First-principles data

Measurements on SmScO3 (Pnma) find a = 5.759, b = 7.963, c = 5.528 Å (orthorhombic perovskite, Pnma setting, powder X-ray diffraction, on the paper's own axes). r2SCAN+rVV10 predicts that SmScO3 (Pnma) has an a of 5.761 Å, a lattice constant b of 7.937 Å and a length of lattice vector c of 5.499 Å. vdW-DF2 gives Ba₂Cu₃NaS₅ (#12) an a of 16.903 Å, a lattice constant b of 5.835 Å, a length of lattice vector c of 10.642 Å and an angle β between lattice vectors a and c of 98.61 deg. In the lab, NbRh3 (Pm-3m) shows a = 3.857 Å (diffraction). HSE predicts that L12 NbRh₃ has an a of 3.845 Å. When LiGaSe2 (Pna21) is measured, a = 6.832, b = 8.237, c = 6.535 Å (diffraction, on the paper's own axes). r2SCAN0 gives orthorhombic lithium gallium selenide an a of 6.846 Å, a lattice constant b of 8.247 Å and a length of lattice vector c of 6.557 Å. Experimentally, Os2Si3 (Pbcn) has a = 11.094, b = 8.927, c = 5.551 Å (diffraction, on the paper's own axes). BLYP gives Os₂Si₃ (osmium sesquisilicide) (#60) an a of 11.448 Å, a lattice constant b of 9.111 Å and a length of lattice vector c of 5.718 Å. HSE06+D3 predicts that Au₂K₂S₄Sn (#2) has an a of 7.162 Å, a lattice constant b of 8.022 Å, a length of lattice vector c of 8.989 Å, an interaxial angle alpha of 72.26 deg, an angle β between lattice vectors a and c of 82.48 deg and a unit cell angle ∠(a, b) of 68.96 deg. As measured, Sc2O3 (Ia-3) has a = 9.845 Å (cubic). BEEF-vdW predicts that cubic Sc2O3 (Ia-3) has an a of 9.925 Å. Measurements on TiSi (Pnma) find a = 6.55, b = 3.64, c = 4.99 Å (published cell of synthetic TiSi, on the paper's own axes). AM05 predicts that FeB-type titanium monosilicide has an a of 6.439 Å, a lattice constant b of 3.617 Å and a length of lattice vector c of 4.962 Å. Experimentally, Fe2O3 (R-3c) has a = 5.038, c = 13.757 Å (haematite, 296 K, X-ray diffraction). BLYP gives α-ferric oxide an a of 5.059 Å and a length of lattice vector c of 14.050 Å. Experiment gives GeS2 (P21/c) a = 6.695, b = 16.037, c = 11.423 Å (monoclinic layered, single crystal, 300 K, single-crystal X-ray diffraction, on the paper's own axes). OFR2 gives beta-germanium disulfide an a of 6.748 Å, a lattice constant b of 16.217 Å, a length of lattice vector c of 11.927 Å and an angle β between lattice vectors a and c of 90.72 deg. Experimentally, CdEr2S4 (Fd-3m) has a = 11.135 Å (spinel). PBE0 gives CdEr₂S₄ (#227) an a of 11.155 Å. When PrLuSe3 (Cmcm) is measured, a = 4.005, b = 12.996, c = 9.865 Å (single crystal, 193 K, single-crystal X-ray diffraction, on the paper's own axes). BLYP predicts that PrLuSe3 (Cmcm) has an a of 4.115 Å, a lattice constant b of 13.455 Å and a length of lattice vector c of 10.151 Å.